SnNiSb2 (R3m, #160) was studied in PET-OMat-S (machine-learned potential), where its average volume per atom equals 29 A^3/atom.
Pb4S2SeTe (P2/m) was studied in PBEsol, where its average volume per atom equals 29 A^3/atom.
Within r2SCAN, hcp Co (P63/mmc) is found to have an average volume per atom of 11 A^3/atom. When it is measured, the volume is 11.07 Å³/atom (diffraction).
ordered HgS0.5Se0.5 (P3m1, #156) was studied in PBE, where its average volume per atom equals 29 A^3/atom.
Within PBEsol, TiNiCa3O6 (R-3c, #167) is found to have an average volume per atom of 12 A^3/atom.
3R-CuInO2 was studied in r2SCAN, where its average volume per atom equals 14 A^3/atom. Measurements on it find a volume of 13.60 Å³/atom (diffraction).
Within LDA, Ga4BiSb3 (I4mm) is found to have an average volume per atom of 25 A^3/atom.
A-type lanthana was studied in PBE, where its average volume per atom equals 17 A^3/atom. Experiment gives La2O3 (Ia-3) a volume of 18.62 Å³/atom (diffraction).
Within PBEsol, ordered Mg0.8Cd0.2O (Immm, #71) is found to have an average volume per atom of 10 A^3/atom.
Within PET-OMat-S (machine-learned potential), Cd2MgS2Se (P3m1, #156) is found to have an average volume per atom of 26 A^3/atom.
CSi7 (R3m, #160) was studied in PBEsol, where its average volume per atom equals 18 A^3/atom.
Nb4C2PS (P-6m2, #187) was studied in PET-OMAD-S (machine-learned potential), where its average volume per atom equals 13 A^3/atom.
Ti2ZrMo2N5 (C2/m, #12) was studied in r2SCAN, where its average volume per atom equals 10 A^3/atom.
lutetium fluoride (P-3m1, #164) was studied in PBE, where its average volume per atom equals 14 A^3/atom.
Within PBE, Mg4Sn3SiN8 (R3m) is found to have an average volume per atom of 14 A^3/atom.
Within PBE, CdSb-type zinc monoarsenide is found to have an average volume per atom of 20 A^3/atom. In the lab, it shows a volume of 19.46 Å³/atom (100 K, diffraction).
Within PBE+D3(BJ), ordered SnS1.5Te0.5 (Pm, #6) is found to have an average volume per atom of 25 A^3/atom.
rock-salt TiN (Fm-3m) was studied in PBEsol, where its average volume per atom equals 9 A^3/atom. When it is measured, the volume is 9.51 Å³/atom (diffraction).
yttrium monochloride (R-3m, #166) was studied in rev-vdW-DF2, where its average volume per atom equals 27 A^3/atom.
vacancy-ordered double perovskite cesium tellurium chloride (Fm-3m, #225) was studied in PET-OMAD-S+D3(BJ) (machine-learned potential), where its average volume per atom equals 29 A^3/atom. Experiment gives it a volume of 31.65 Å³/atom (diffraction).
sphalerite-type cadmium telluride was studied in r2SCAN, where its average volume per atom equals 35 A^3/atom. In experiments on CdTe (F-43m), the volume is 34.01 Å³/atom (diffraction).
ordered ZnSe0.2Te0.8 (R3m, #160) was studied in r2SCAN, where its average volume per atom equals 27 A^3/atom.
Within r2SCAN, CaGeSi (R3m, #160) is found to have an average volume per atom of 23 A^3/atom.
Within vdW-DF-C09, ordered MoSe0.5Te1.5 (Pmn2_1, #31) is found to have an average volume per atom of 24 A^3/atom.
Within PET-OMAD-S+D3(BJ) (machine-learned potential), BiNaO2 (C2/c, #15) is found to have an average volume per atom of 14 A^3/atom. Experiment gives it a volume of 15.60 Å³/atom (diffraction).
Within SevenNet-l3i5 (machine-learned potential), Al2AgTlF8 (I4/mmm, #139) is found to have an average volume per atom of 14 A^3/atom.
AlGaIn2Se3S3 (P1, #1) was studied in r2SCAN, where its average volume per atom equals 22 A^3/atom.
Within PBEsol, CuAl2-type diiron boride is found to have an average volume per atom of 9 A^3/atom. Experiment gives it a volume of 9.24 Å³/atom (diffraction).
Within PBEsol, PdNa2H4 (I4/mmm, #139) is found to have an average volume per atom of 13 A^3/atom.
Within PBEsol, Rh2NdSi2 (I4/mmm, #139) is found to have an average volume per atom of 17 A^3/atom. Measurements on it find a volume of 16.48 Å³/atom (diffraction).
AlIn3P2As2 (Fmm2) was studied in SevenNet-l3i5 (machine-learned potential), where its average volume per atom equals 27 A^3/atom.
zinc-blende cadmium sulphide (F-43m, #216) was studied in PBEsol+D3(BJ), where its average volume per atom equals 24 A^3/atom. Measurements on it find a volume of 24.81 Å³/atom (diffraction).